Simulation summary

| Compound | Space group | Case | Functional | Remark | Volume per atom [Å^3/atom] | observed |
|---|---|---|---|---|---|---|
| PbZrBa2O6 | Fm-3m | -1% uniaxial strain along [111] | DFT-PBEsol | - | 15.0 | - |
| Ta5MoN6 | Imm2 | - | DFT (r2SCAN) | - | 11.3 | - |
| Y2GaSi2 | Immm | - | DFT-PBEsol | - | 19.8 | - |
| Y4SeS3Te2 | C2 | - | DFT-PBEsol | - | 29.6 | - |
| rhombohedral perovskite GaLaO3 | - | at 5 GPa | DFT-PBEsol | - | 11.4 | GaLaO3 (R-3c) at ambient pressure: volume = 11.91 Å³/atom (diffraction) |
| InLi2 | I4/mmm | - | PET-MAD-S 1.6 (machine-learned potential) | - | 18.4 | - |
| Al4BP5 | R3m | - | DFT (r2SCAN) | - | 18.9 | - |
| WTeCl4 | P-1 | - | HSE06+D3(BJ) | - | 26.2 | - |
| AlIn4P4Sb | R3m | - | PET-OMat-S (machine-learned potential) | - | 27.2 | - |
| Ti3Sn | Pm-3m | - | SevenNet-l3i5 (machine-learned potential) | - | 18.1 | - |
| PbTiZrN2 | Cmcm | - | BEEF-vdW | - | 18.4 | - |
| alpha-BeO | - | +1% biaxial strain in the (10-10) plane | r2SCAN+D3(BJ) | - | 6.9 | unstrained BeO (P63mc): volume = 6.90 Å³/atom (diffraction) |
| CdPb6STe6 | R3m | -0.75% biaxial strain in the (0001) plane | DFT (r2SCAN) | - | 32.3 | - |
| SnRh2Ba | R-3m | - | r2SCAN+SOC | - | 25.3 | - |
| Ca2In2Se5 | P-3m1 | - | HSE06+D3 | - | 28.7 | - |
| WVS2Se2 | P-6m2 | - | DFT (LDA) | doubtful | 17.9 | - |
| Cu3O | P-31m | - | r2SCAN-L | - | 10.9 | - |
| RbSbTe2 | R3m | - | HSE03 | - | 37.5 | - |
| BiZn2SbO6 | R-3 | - | SevenNet-0 (machine-learned potential) | - | 13.5 | - |
| AgScBaS2Se | Cmcm | - | PET-OMAD-S (machine-learned potential) | - | 23.0 | - |
| PtHfO4 | I41md | - | DFT (r2SCAN) | - | 11.8 | - |
| Sb2CrO2Te3 | I4/mmm | - | SevenNet-0 (machine-learned potential) | - | 22.1 | - |
| ScNi4In | F-43m | - | DFT-PBEsol | - | 13.1 | - |
| Ga2TiMg | P4/mmm | - | DFT (r2SCAN) | - | 16.2 | - |
| BaPbWO6 | P312 | at 6 GPa | DFT (r2SCAN) | - | 15.3 | - |
| C4O6 | P21/c | at 2 GPa | r2SCAN+D3(BJ) | - | 10.1 | - |
| CaAgSi3 | I4mm | - | hybrid DFT (HSE06) | - | 18.8 | - |
| CdI2-type SiS2 | P-3m1 | at 1.5 GPa | DFT (LDA) | - | 16.8 | SiS2 (I-42d) at ambient pressure: volume = 21.34 Å³/atom (diffraction) |
| ZrLa2BaO6 | R3 | - | hybrid DFT (HSE06) | - | 16.9 | - |
| GeTa2C2Sn | I-4m2 | - | HISS | - | 17.2 | - |
| InNaRb2I2Cl2 | P2/m | - | hybrid DFT (HSE06) | - | 39.7 | - |
| VN | I41md | - | DFT (LDA) | - | 8.2 | VN (Fm-3m): volume = 8.82 Å³/atom (293 K, diffraction) |